Computed values

PBEsol gives TaW4 in I4/m, No. 87 a calculated VBM–CBM gap of 0.0 eV.
rVV10 gives Sn3Se2Te4 in P-3m1, No. 164 (cell parameters taken from Zr3Se2Te4) a calculated VBM–CBM gap of 0.0 eV.
HSE06+D3(BJ) gives gallium monosulfide (GaS) in R-3m, No. 166 (uniaxial strain ∥ [11-20]: -3%, transverse dimensions constant) a calculated VBM–CBM gap of 2.4 eV. When GaS (3-layer polytype, R-3m) is measured, the band gap is 2.55 eV (film, room-temperature photoluminescence).
HSE06 predicts that BeZnTe2 in R3m (+3% biaxial strain in the (0001) plane) has a calculated VBM–CBM gap of 2.6 eV.
B3LYP gives CaCoS2O8 in C2/m, No. 12 a calculated VBM–CBM gap of 4.7 eV.
vdW-DF3-opt2 gives RbZnInBr6 in P312, No. 149 a calculated VBM–CBM gap of 2.5 eV.
HSE06 predicts that CaIn2Cl4 in C2/m has a calculated VBM–CBM gap of 3.8 eV.
PBEsol+DMFT predicts that LaNiO2 in P4/mmm (-0.8% biaxial strain in the (001) plane) has a calculated VBM–CBM gap of 0.0 eV.
HSE06 predicts that RbVCl3 in P63/mmc (on the lattice of CsVCl3) has a calculated VBM–CBM gap of 3.3 eV.
DD-RSH-CAM predicts that dimagnesium tricarbide (Mg2C3) in C2/m, No. 12 (uniaxial strain ε = +1.2% along [001]) has a calculated VBM–CBM gap of 2.6 eV.
TPSSh gives Ga2SiTe in I-42d, No. 122 a calculated VBM–CBM gap of 1.4 eV.
HISS predicts that NbTi2Ru in P4/mmm, No. 123 has a calculated VBM–CBM gap of 0.0 eV.